First-principles data

At the r²SCAN level, the (010) surface of Sc4AlGaN6 (C2/m) (4.6 Å film) shows a workfunction of 3.1 eV.
According to LDA, an ultrathin sheet of CuGaI4 (C2/m) (number of layers: 1) has a workfunction of 5.1 eV.
According to PBEsol, a (010) slab of Ti2CN (Pmmn) (6.4 Å thick film) has a workfunction of 3.5 eV.
In experiments on CoSi2 (Fm-3m), the work function is 4.77 eV (photoemission in ultrahigh vacuum). At the LDA level, a (111) slab of fluorite-type CoSi2 (15.5 Å thick film) shows a workfunction of 5.3 eV.